Calculated properties

When a free-standing 2D crystal of InS (#12) (layer count 2) is calculated with DFT-LDA, the me* is 0.38 m₀.

When the V2Nb4C3(110) surface (#12) (d_slab = 9.0 Å) is calculated with r2SCAN meta-GGA (remark: doubtful: it includes the strain energy of another functional's geometry), the γ_surf is 3.2 J/m^2.

We ran DFT (PBEsol) on the A-La2O3(0001) surface (d_slab = 18.1 Å) and found that its ⟨dNN⟩ is 2.416 Å, its film thickness (nucleus to nucleus) is 16.25 Å and its separation of the closest pair of atoms is 2.337 Å.

We ran DFT (PBE) on Ge substituting for In in SbIn2Bi3 (P-6m2) (1 in 8) and found that its mean density of states in a window of roughly ±0.4 eV centred on EF is 0.577 states/eV per atom.

We ran vdW-DF-cx on ordered PbS0.5Se0.5 (#99) (remark: doubtful: the gap is so narrow that the bands may be crossed or inverted) and found that its calculated minimum direct energy gap is 0.135 eV. As measured, PbS0.5Se0.5 (alloy, Fm-3m) has a band gap of 0.33 eV (300 K).

When the (010) surface of FeB-type YNi (Pnma) (8.1 Å film) is calculated with DFT (PBEsol), the γ_surf is 1.4 J/m^2.

We ran r2SCAN+D3(BJ) on a neutral Ge antisite on the Si site (GeSi) (next to 3 Ge and 1 Sn) in SnGeSi (#156) (24-atom supercell, referenced to the pure elements) and found that its ΔEf is -0.2 eV.

We ran DFT (PBEsol) on ordered Si0.125Ge0.875 (#215) and found that its highest zone-center phonon frequency of the computed cell is 376.8 cm⁻¹ and its mixing energy relative to Si and Ge in the Fd-3m structure is 6.047 meV per atom.

We ran PET-MAD-S 1.6 (machine-learned potential) on Hf-site Ti (TiHf) in ZrHfCN (#123) (1/8 substitution) and found that its substitution energy E_sub is 0.4 eV.

When Hf3NbN4 (Pm-3m) is calculated with DFT (PBE), the length of lattice vector a is 4.507 Å.

We ran PBE+D4 on the cubic Ag2O(111) surface (#224) (d_slab = 5.4 Å) and found that its conduction band minimum below the vacuum level is 4.7 eV.

We ran DFT-LDA on the NiLaMg2(001) surface (#63) (d_slab = 16.5 Å) and found that its mean density of states in a window of roughly ±0.2 eV centred on EF is 0.567 states/eV per atom.

We ran r2SCAN meta-GGA on SnGe3Si2N8 (Imm2) and found that its calculated largest gap near EF is 2.686 eV and its calculated energy separation between the highest filled and lowest empty states is 2.686 eV.

When Ni2HfSb (#194) is calculated with r2SCAN meta-GGA, the E_f is -0.6 eV per atom.

When Zn substituting for Ge in TiGeSi (F222) (1 in 12) is calculated with DFT (PBE), the mean density of states in a window of roughly ±0.4 eV centred on EF is 0.423 states/eV per atom.

We ran PBE+D3 on the Al2In3As4Sb(11-20) surface (#160) (d_slab = 6.5 Å) and found that its conduction band minimum below the vacuum level is 4.5 eV.

We ran DFT (PBE) on the CuNiCo(110) surface (#107) (d_slab = 3.5 Å) and found that its net magnetic moment μ is 0.8 μ_B/atom.

When Si-site Sb (SbSi) in SiC (#119) (+0.5% (001) epitaxial strain, dopant fraction 1/16) is calculated with DFT-LDA (remark: doubtful: it includes the strain energy of another functional's geometry), the substitution energy E_sub is 4.2 eV.

When the NbKS2(11-20) surface (#194) (d_slab = 3.4 Å) is calculated with DFT (PBE) (remark: doubtful: it includes the strain energy of another functional's geometry), the γ_surf is 0.7 J/m^2.

We ran DFT (PBE) on a (110)-cut slab of HfC (ca. 10 Å thick, outermost hafnium exchanged for niobium) and found that its ⟨dNN⟩ is 2.223 Å, its z_max − z_min of the atomic positions is 8.114 Å and its first-neighbor distance from a substitutional site to the film's host atoms is 2.121 Å.

We ran DFT (PBE) on the Ga4InAs3Sb2(010) surface (#44) (d_slab = 8.5 Å) and found that its conduction band minimum below the vacuum level is 4.1 eV.

We ran DFT (PBE) on WMoSi4 (C2/m) and found that its mean density of states in a window of roughly ±0.2 eV centred on EF is 0.090 states/eV per atom.

We ran DFT (PBEsol) on the Al2CTe(11-20) surface (#160) (d_slab = 7.3 Å) and found that its ⟨dNN⟩ is 2.092 Å, its film thickness (nucleus to nucleus) is 6.569 Å and its separation of the closest pair of atoms is 1.860 Å.

When the ordered ZnS0.5Te0.5(11-20) surface (#156) (d_slab = 6.1 Å) is calculated with vdW-DF2, the ionization potential is 5.7 eV.

We ran SevenNet-l3i5 (machine-learned potential) on AlZr2NbO8 (I-4) and found that its V/N is 11 Å³/atom.

When C (#206) is calculated with r2SCAN meta-GGA, the length of lattice vector a is 4.472 Å, the ρ is 3.567 g cm⁻³, the ⟨dNN⟩ is 1.450 Å and the shortest distance between non-H atoms is 1.450 Å. In experiments on C (hexagonal diamond, P63/mmc), the density is 3.51 g/cm³ (theoretical density).

We ran DFT (PBEsol) on a sheet of NbWS4 (Pmma) (2 layers) and found that its mean density of states in a window of roughly ±0.2 eV centred on EF is 0.459 states/eV per atom.

We ran PET-OMat-S (machine-learned potential) on W-site Sn (SnW) in WHfN2 (#187) (1/9 substitution) and found that its substitution energy E_sub is 3.7 eV.

When the (100) surface of alpha-cristobalite SiO2 (P41212) (4.9 Å film) is calculated with DFT-LDA, the ⟨dNN⟩ is 1.623 Å, the film thickness (nucleus to nucleus) is 2.131 Å and the separation of the closest pair of atoms is 1.609 Å.

We ran DFT (PBEsol) on NiCuAl3 (P-3m1) and found that its c33 is 294.1 GPa, its c44 is 86.93 GPa, its Hill-averaged Poisson ratio is 0.225, its polycrystalline P-wave velocity is 7.100 km s⁻¹, its vt (polycrystal) is 4.229 km s⁻¹ and its Debye temperature derived from elastic moduli is 578.7 K.

We ran HSE06@PBE on BaS (#194) and found that its calculated minimum direct energy gap is 3.388 eV. Experiment gives BaS (NaCl structure, Fm-3m) a smallest direct gap of 3.94 eV (2 K, at X).

When a neutral Se vacancy (VSe) (4-fold site) in lacunar spinel Ta4GaSe8 (26-atom supercell, referenced to the pure elements) is calculated with DFT-LDA (remark: doubtful: it includes the strain energy of another functional's geometry), the ΔEf is 3.2 eV.